First-principles data

Crystal; Symmetry; System; Functional; Remark; Result; measured
Ni6GaAl; P4/mmm; at 4.5 GPa; AM05; doubtful: the average over energy may be far from the value at the Fermi level itself, and can even change the other way; density of states N(E) averaged over approximately E_F ± 0.2 eV 1.019 states/eV per atom; -
Sb2S3; -; two-dimensional structure, +1.5% biaxial strain in its plane; HSE06@PBE; -; calculated minimum vertical band gap 1.860 eV; -
BaCaF2I2; R3m, No. 160; -; PBEsol0; -; calculated electronic band gap 5.2 eV; -
MgPdF4; Cmmm, No. 65; +2% biaxial strain in the (010) plane; PW91; -; calculated electronic band gap 0.0 eV; -
CaCu5-type LaCu5; P6/mmm, No. 191; -; DFT (PBEsol); -; electronic density of states at the Fermi level N(E_F) 0.640 states/eV per atom; -
K2AgFeF6; I4/mmm, No. 139; -; r2SCAN meta-GGA; -; magnetic moment 0.0 Bohr magnetons per atom; -
rock-salt TiC; Fm-3m; -2% uniaxial strain along [001]; GFN1-xTB (tight binding); -; "elastic strain energy 4.708 meV per atom; uniaxial stress σ (positive in tension) -7.969 GPa"; -
wurtzite BN; -; -0.75% biaxial strain in the (0001) plane; GW (G0W0@PBEsol); -; calculated electronic band gap 6.7 eV; unstrained BN (hexagonal, P63/mmc): band gap = 6.4 eV (approximate)
sc As; -; -; DFT (PBEsol); -; average volume per atom 20 Å³/atom; As (R-3m): volume = 21.30 Å³/atom (4 K, diffraction)
Ru4Ir3; P3m1; -0.75% uniaxial strain along [11-20]; DFT (PBEsol); -; "lattice parameter a 2.706 Å; lattice parameter c 30.16 Å; mass per unit volume 17.11 g/cc; nearest-neighbor distance averaged over all atoms 2.633 Å; shortest center-to-vertex distance in the Ir coordination polyhedron 2.642 Å; longest center-to-vertex distance in the Ir coordination polyhedron 2.727 Å"; -
Pb3ZnTe4; R-3m, No. 166; at 6 GPa; DFT (PBEsol); doubtful; density of states N(E) averaged over approximately E_F ± 0.2 eV 0.101 states/eV per atom; -
LiMnAs; P4/nmm, No. 129; +2% uniaxial strain along [110]; DFT (PBEsol); -; average transverse strain -0.288 %; -